DFT results

crystal & symmetry & system & method & remark & volume per atom [Å³ per atom] & experimental value \\
\hline
Cu₂SeTe₂Ti & Cmc2₁ & -1% uniaxial strain along [010] & r2SCAN & - & 21.4 & - \\
carbon dioxide (CO₂) & P4₂/mnm & at 0.5 GPa & HSE06+D3 & doubtful: two programs disagree under rVV10 & 14.3 & CO2 (Pa-3) at ambient pressure: volume 14.82 Å³/atom (150 K, diffraction) \\
Au₃O₆Sb & Cmmm & - & r2SCAN & - & 13.5 & - \\
rutile MnF2 & P42/mnm & - & SevenNet-0 (machine-learned potential) & - & 13.8 & volume 13.11 Å³/atom (diffraction) \\
Bi₂CoFeO₈ & Cmmm & - & MACE-MPA-0 (machine-learned potential) & - & 12.4 & - \\
Co₂IrNb & Fm3̄m & - & LAK & - & 14.3 & - \\
Ge₄HfMo₂Nb₃ & Amm2 & - & r2SCAN & - & 16.5 & - \\
AgAl₄Cu₂Ir & P3m1 & +0.8% uniaxial strain along [0001] & MACE-MPA-0 (machine-learned potential) & - & 15.4 & - \\
arsenic trifluoride (AsF₃) & Fm3̄m & - & BLYP+D3 & - & 10.7 & - \\
Bi₂O₈TaY & Cmmm & - & r2SCAN & - & 14.2 & - \\
Co₃CuTaTi & R3m & +1.6% uniaxial strain along [0001] & HISS+SOC & - & 12.4 & - \\
CoFeTiV & F4̄3m & +0.8% biaxial strain in the (001) plane & r2SCAN & doubtful & 12.8 & - \\